Calculated properties

PBEsol+D3 predicts that hexagonal ZnSe has a mean atomic volume of 21.6 A^3/atom. In the lab, ZnSe (P63mc) shows a volume of 22.39 Å³/atom (diffraction).

PBEsol gives In5 Ir1 Zr1 (space group P4/mmm, No. 123) a mean density of states in a window of roughly ±0.2 eV centred on EF of 0.449 states/eV per atom, a shear modulus (VRH average) of 38.76 GPa, an E_VRH of 102.8 GPa, a C11 of 164.6 GPa, a C12 of 53.48 GPa and a C13 of 76.18 GPa.

r²SCAN predicts that NiAs-type MgSe (space group P63/mmc, No. 194) (-1.5% equibiaxial strain in (0001)) (remark: without LO-TO splitting) has a highest-frequency Γ mode without LO–TO splitting of 379 1/cm.

r²SCAN gives ordered Hg0.75Zn0.25Te (space group Pm, No. 6) a d_min(Te–first shell) of 2.660 Å and a first-shell Te bond distance (max.) of 2.870 Å.

PBEsol gives K1 S1 Se1 Tl1 (space group Ima2, No. 46) (remark: doubtful) a static dielectric constant of 12.6.

PBEsol predicts that ordered Ti2Mo0.5W0.5C2 (space group Pm, No. 6) (+1.5% equibiaxial strain in (001)) has a lowest zone-centre optic mode frequency (negative when imaginary) of 128.9 1/cm.

HSE06 gives ordered AlP0.8Sb0.2 (space group I-4m2, No. 119) a calculated Eg of 1.33 eV.

PET-OMat-S (machine-learned potential) predicts that Ca1 Pd2 Y1 (space group P4/mmm, No. 123) (remark: without LO-TO splitting) has a highest-frequency Γ mode without LO–TO splitting of 200 1/cm.

PBEsol predicts that B1 In1 N2 (space group P-4m2, No. 115) (+0.75% equibiaxial strain in (110)) has a lowest zone-centre optic mode frequency (negative when imaginary) of 239.2 1/cm, an average lattice thermal conductivity at 300 K of 36.07 W/(m K), a phonon thermal conductivity κph in the plane normal to c at 300 K of 39.30 W/(m K), a c-axis κ_lat at 300 K of 29.60 W/(m K) and a lattice thermal conductivity (κxx + κyy + κzz)/3 at 300 K with one isotope per element of 36.38 W/(m K).

HSE06 predicts that In3Al2N5 (space group I-4m2) has a calculated Eg of 1.54 eV. In experiments on Al0.40In0.60N (alloy, P63mc), the optical gap is 2.3 eV (film, 298 K, apparent gap, high residual carrier concentration, optical transmittance).

rVV10 predicts that Cl6 H1 Os1 (space group C2/m, No. 12) (P = 2 GPa) has a maximum phonon frequency at Γ (simulation cell) of 985.0 1/cm.

HSE06 predicts that stannite-type Cu2HgSnTe4 (strained +0.75% in shear between [110] and [001]) has a calculated Eg of 0.36 eV.